Computed values

Crystal  Symmetry  System  lab value  Method  Remark  Result
Sn2CGe  R3m  +2.25% biaxial strain in the (0001) plane  -  LDA  -  volume 22.0 Å³ per atom
NiCo3Si8  C2/m  -3.6% uniaxial strain along [001]  -  PET-MAD-S 1.6 (machine-learned potential)  -  volume 12.4 Å³ per atom
Al4CuRu  Cmmm  -1.5% biaxial strain in the (100) plane  -  PBEsol  -  volume 13.7 Å³ per atom
PbCsBr2I  P4/mmm  +1.6% uniaxial strain along [110]  -  PET-MAD-S 1.6 (machine-learned potential)  -  volume 45.0 Å³ per atom
TaScSrBaO6  P4/nmm  -  -  PBE  -  electron band mass 0.55 mₑ
Ge8S3Se3Te2  Pm  -  -  revTPSS  doubtful: it includes the strain energy of another functional's geometry  ΔHf -0.21 eV/atom
rhombohedral Al4C3  -  +3% biaxial strain in the (11-20) plane  -  PBEsol  -  strain energy per atom 21.91 meV atom⁻¹; mean in-plane stress σ∥ (positive = tensile) 9.806 GPa
WMoO6  Cmm2  started as Cmm2 (form 2)  -  PBE  doubtful: a label or description may not fit the structure that was computed  total energy difference per atom relative to orthorhombic Cmm2 (form 1) 0.000 meV atom⁻¹
Sn2CdMgO6  R3  -  -  SevenNet-l3i5+D3(BJ) (machine-learned potential)  -  elastic constant C44 47.64 GPa; ν (Hill average) 0.317; isotropic aggregate VP 5.850 km/s; vt (polycrystal) 3.030 km/s; Debye temperature ΘD from the average sound velocity 437.3 K
Sn2CuPdNi4  R-3m  -  -  MACE-MPA-0 (machine-learned potential)  -  VRH shear modulus G 28.21 GPa; VRH-averaged elastic modulus E 79.72 GPa; elastic constant C11 244.5 GPa; elastic constant C12 126.9 GPa; elastic constant C13 92.96 GPa; elastic constant C33 263.8 GPa
TaCrSe4  -  atomically thin sheet, +1.6% uniaxial strain along a shortest lattice vector  -  PBE  -  E_vac − EF 5.03 eV
PtNi  P-6m2  -  Ni0.5Pt0.5 (alloy, Fm-3m): ordered moment = 0.28 μB (for Ni, magnetic diffuse neutron scattering)  r²SCAN  -  near-Fermi-level density of states (DOS, window half-width ≈ 0.2 eV) 1.134 states/eV per atom; mean Fermi speed 3.048 10⁵ m/s; spin polarization ratio near the Fermi energy -69.60 %; maximum site-projected spin moment 0.905 μ_B
PbZnO2  P4mm  at 3 GPa  -  SevenNet-0 (machine-learned potential)  -  volume 15.7 Å³ per atom
AlSb  Cmcm  +1.5% uniaxial strain along [010]  unstrained AlSb (F-43m): highest zone-centre phonon = 319 cm⁻¹ (infrared reststrahlen reflectivity)  PBE  without LO-TO splitting  ω_max(Γ) 238 cm⁻¹
TaNb2C3  C2/m  -  -  PET-OMat-S (machine-learned potential)  -  bulk elastic modulus 285 GPa
Si2CGe  I-42d  -1% biaxial strain in the (001) plane  -  r²SCAN  -  electron band mass 0.24 mₑ